{"formula": "Ho3IrB7", "sg": "Cmcm, No. 63", "xc": "anisotropic Eliashberg theory in r2SCAN", "Tc within anisotropic Migdal-Eliashberg theory at the r2SCAN level [K]": 0.0}
{"formula": "Zr3FeCo8", "sg": "R3m", "xc": "DFT-r2SCAN", "V/N [Å3/atom]": 13}
{"formula": "P2Te2O9", "sg": "Cc, No. 9", "experimental value": "volume 13.21 Å³/atom (298 K, diffraction)", "xc": "DFT-r2SCAN", "V/N [Å3/atom]": 13}
{"formula": "La4O4Se2S", "sg": "Amm2, No. 38", "xc": "DFT-r2SCAN", "magnetization M [μB/atom]": 0.0}
{"formula": "cation-ordered wurtzite Zn3WN4", "xc": "r2SCAN+rVV10", "formation energy from the elements [eV atom⁻¹]": -0.5}
{"formula": "TlP", "sg": "C2/m, No. 12", "xc": "DFT-r2SCAN", "magnetization M [μB/atom]": 0.0}
{"formula": "CuBe2", "sg": "Fddd, No. 70", "xc": "DFT-r2SCAN", "magnetization M [μB/atom]": 0.0}
{"formula": "SrCa3O4", "sg": "Cmmm", "xc": "DFT-PBEsol", "calculated bandgap [eV]": 3.3}